First-principles data

optB88-vdW run on Sr2InNbO6 in Fm-3m finished: volume = 14.0 Å^3/atom [measured: Sr2InNbO6 (P21/c): volume 13.35 Å³/atom (diffraction)]
r2SCAN meta-GGA run on Ta3Nb4 in I4/mmm finished: volume = 18.0 Å^3/atom
PET-OMat-S (machine-learned potential) run on MnCo in Pmma, +0.5% biaxial strain in the (001) plane finished: volume = 10.5 Å^3/atom
HSE06 hybrid DFT run on MnCoNiIn in F-43m finished: volume = 14.3 Å^3/atom
DFT (PBEsol) run on Li5GaO4 in P2/m finished: volume = 8.2 Å^3/atom [measured: Li5GaO4 (Pbca): volume 9.60 Å³/atom (diffraction)]
HSE06 hybrid DFT run on HfTaNbC2 in Imm2, -2% biaxial strain in the (001) plane finished: volume = 13.3 Å^3/atom
DFT (PBEsol) run on MgHgS2 in I-42d finished: volume = 23.8 Å^3/atom
PET-OMat-S (machine-learned potential) run on hexagonal Mn3Ge, biaxial ε∥ = -1.2%, (11-20) plane finished: volume = 11.4 Å^3/atom
DFT (PBEsol) run on LaPdPt4 in Cmmm finished: volume = 18.2 Å^3/atom
PET-OMAD-S (machine-learned potential) run on ordered RbK0.5Na0.5PtC2 in Cm finished: volume = 23.6 Å^3/atom
mBEEF run on MgAs2 in I4122 finished: volume = 24.1 Å^3/atom
PET-OMat-S (machine-learned potential) run on HgZnSSe in P63mc finished: volume = 25.2 Å^3/atom
r2SCAN+D3(BJ)-ATM run on dicopper antimonide in Fm-3m finished: volume = 17.9 Å^3/atom [measured: Cu2Sb (P4/nmm): volume 16.28 Å³/atom (diffraction)]
HSE06 hybrid DFT run on K2NaZnF6 in Fm-3m finished: volume = 14.6 Å^3/atom
MACE-MPA-0 (machine-learned potential) run on niobium disilicide in Cmcm, biaxial ε∥ = +1.2%, (001) plane finished: volume = 15.0 Å^3/atom [measured: unstrained NbSi2 (P6222): volume 14.60 Å³/atom (diffraction)]
PET-OMat-S (machine-learned potential) run on ordered Cd0.8Hg0.2S0.8Te0.2 in Imm2, biaxial ε∥ = -1%, (001) plane finished: volume = 28.0 Å^3/atom
GFN1-xTB (tight binding) run on zincblende boron phosphide finished: volume = 12.0 Å^3/atom [measured: volume 11.77 Å³/atom (diffraction)]
DFT (PBEsol) run on Mg3SeTe2 in I-4m2 finished: volume = 30.8 Å^3/atom
DFT (PBEsol) run on HfWTi2Si4 in Pmm2 finished: volume = 15.3 Å^3/atom
MACE-MPA-0 (machine-learned potential) run on Ca2IrCuN2 in Pmmm finished: volume = 16.1 Å^3/atom
DFT (PBEsol) run on LaYMo2N6 in Amm2, -0.75% biaxial strain in the (010) plane finished: volume = 13.9 Å^3/atom
DFT (PBEsol) run on TlSbBr6 in C2/m finished: volume = 36.7 Å^3/atom
BLYP run on IrAg2Cu3 in P2/m finished: volume = 15.1 Å^3/atom
BEEF-vdW run on SnSiGe5C in Cm finished: volume = 21.6 Å^3/atom
MACE-MPA-0 (machine-learned potential) run on Sc4PAsBiSb in P2/m finished: volume = 22.7 Å^3/atom
HSE06 hybrid DFT run on A15 niobium-germanium in Pm-3n, -0.75% [110] uniaxial strain finished: volume = 16.8 Å^3/atom [measured: unstrained Nb3Ge (Pm-3n): volume 17.25 Å³/atom (diffraction)]
r2SCAN0 run on MgPbC4N4S4 in I-4 finished: volume = 20.3 Å^3/atom
PET-MAD-S 1.6 (machine-learned potential) run on La4Se5S in Pm finished: volume = 30.0 Å^3/atom
HSE06 hybrid DFT run on NbCu2 in P6/mmm finished: volume = 13.6 Å^3/atom
DFT (PBEsol) run on InYSn2 in P4/mmm finished: volume = 24.6 Å^3/atom
DFT-LDA run on KIF2 in P63/mmc finished: volume = 23.3 Å^3/atom
SG4 run on Sc2HfN in Immm finished: volume = 17.6 Å^3/atom